Within r²SCAN+rVV10, tetragonal ZnRb2GeSe4 (I-42m) ((100) biaxial strain, ε = -3%) is found to have a volume per atom of 26.4 Å³ per atom.
orthorhombic strontium indate (SrIn2O4) (Ama2) was studied in SevenNet-0 (machine-learned potential), where its volume per atom equals 18.3 Å³ per atom. In the lab, SrIn2O4 (Pnma) shows a volume of 13.10 Å³/atom (diffraction).
Within HISS+SOC, hexagonal Al3Ba2Si (P-6m2) is found to have a volume per atom of 29.4 Å³ per atom.
Nb2O5 (P21/m) was studied in r²SCAN+D3(BJ), where its volume per atom equals 12.5 Å³ per atom. When Nb2O5 (C2/c) is measured, the volume is 11.91 Å³/atom (diffraction).
Within r2SCAN meta-GGA, cubic AlNaRb2H6 (Fm-3m) is found to have a volume per atom of 14.2 Å³ per atom.
cubic SnNi3N (Pm-3m) was studied in r2SCAN meta-GGA, where its volume per atom equals 11.6 Å³ per atom.
Within DFT (PBEsol), monoclinic GaZn3Pd3Ba3Si2 (Cm) is found to have a volume per atom of 23.1 Å³ per atom.
Within DFT (PBEsol), hexagonal MoZnN2 (P6_3/mmc) is found to have a volume per atom of 9.6 Å³ per atom.
Mn3Sn (P4mm) was studied in MACE-MPA-0 (machine-learned potential) (remark: doubtful), where its volume per atom equals 14.7 Å³ per atom. Experiment gives Mn3Sn (P63/mmc) a volume of 15.77 Å³/atom (diffraction).
Within AM05, TaTiMn4 (F-43m) is found to have a volume per atom of 12.4 Å³ per atom.
Within DFT (PBEsol), trigonal Ga2TaTi3C2 (P3m1) is found to have a volume per atom of 13.5 Å³ per atom.
Within DFT-LDA, orthorhombic Zr2ScAg (Pmm2) is found to have a volume per atom of 20.2 Å³ per atom.
BClBrI (P21/m) was studied in rVV10, where its volume per atom equals 31.2 Å³ per atom.
BaScLiSSe2 (Cmcm) (+1% biaxial strain in the (100) plane) was studied in PET-MAD-S 1.6 (machine-learned potential), where its volume per atom equals 23.9 Å³ per atom.
LiBaZnF6 (P312) was studied in r2SCAN meta-GGA, where its volume per atom equals 14.5 Å³ per atom.
Within r²SCAN+rVV10, monoclinic tungsten trifluoride (WF3) (C2/m) ((001) biaxial strain, ε = +2.4%) is found to have a volume per atom of 12.0 Å³ per atom.
Within HSEsol, tetragonal GaNi2Pd (P4/mmm) ((110) biaxial strain, ε = -0.8%) is found to have a volume per atom of 12.3 Å³ per atom.
CoNi3Cu2In2 (Fmmm) was studied in PET-OMat-S (machine-learned potential), where its volume per atom equals 13.3 Å³ per atom.
hexagonal germanium carbide (GeC) (P-6m2) ((0001) biaxial strain, ε = -3%) was studied in TM, where its volume per atom equals 11.4 Å³ per atom.
MgSn4Se5 (R-3m) (+1% biaxial strain in the (0001) plane) was studied in HSE06 hybrid DFT, where its volume per atom equals 26.3 Å³ per atom.
Within PET-OMat-S (machine-learned potential), tetragonal VAgBaKSe4 (I-4) is found to have a volume per atom of 30.0 Å³ per atom.
Within DFT (PBEsol), hexagonal Au2Nb (P6/mmm) (8 GPa) is found to have a volume per atom of 16.2 Å³ per atom. As measured, Au2Nb (P6/mmm) at ambient pressure has a volume of 16.89 Å³/atom (diffraction).
orthorhombic ZnBeS2 (Pmc2_1) was studied in HSE06 hybrid DFT, where its volume per atom equals 17.0 Å³ per atom.
Within MACE-MPA-0 (machine-learned potential), Ba2LuZrO6 (C2/m) is found to have a volume per atom of 15.8 Å³ per atom.
rhombohedral ZrSHCl (R3m) (ε_[1-100] = +2.4%, uniaxial) was studied in DFT-LDA, where its volume per atom equals 16.2 Å³ per atom.
cubic TlPN2 (Fd-3m) was studied in HSE06 hybrid DFT, where its volume per atom equals 13.1 Å³ per atom.
tetragonal Mg2NaCsSb2 (P4mm) was studied in PET-MAD-S 1.6 (machine-learned potential), where its volume per atom equals 34.0 Å³ per atom.
Within HSE06 hybrid DFT, cubic ZnRh2Mg (Fm-3m) is found to have a volume per atom of 14.0 Å³ per atom.
CoI3 (R-3) (at 4.5 GPa) was studied in r²SCAN+rVV10, where its volume per atom equals 26.9 Å³ per atom.
Within SOGGA11, tetragonal Ga2Cr5Ti (P-4m2) is found to have a volume per atom of 13.4 Å³ per atom.
tetragonal Al5NP4 (I-4) was studied in GFN1-xTB (tight binding), where its volume per atom equals 19.4 Å³ per atom.
monoclinic Cu3AgIr (Cm) was studied in DFT (PBEsol) (remark: doubtful: it relaxed to a cell whose proportions differ from the given one's by over 8%), where its volume per atom equals 13.1 Å³ per atom.